First-principles data

GdCd2 (space group P6/mmm) was studied in DFT (r2SCAN), where its magnetic moment equals 2.59 μB/atom.

Within DFT (r2SCAN), a (101)-oriented surface of tetragonal Fe₅Ir (space group P4/mmm, tetragonal) (10.7 Å film) is found to have a magnetic moment of 2.58 μB/atom.

The (001) surface of FeNi2 (space group Cmcm) (5.2 Å film) was studied in DFT (r2SCAN), where its magnetic moment equals 1.51 μB/atom.

Experimentally, Ca2CrSbO6 (P21/c) has a saturation moment per atom of 0.236 μB (powder, 5 K, magnetometry). Within WC, Ca2CrSbO6 (space group P21/c) is found to have a magnetic moment of 0.30 μB/atom.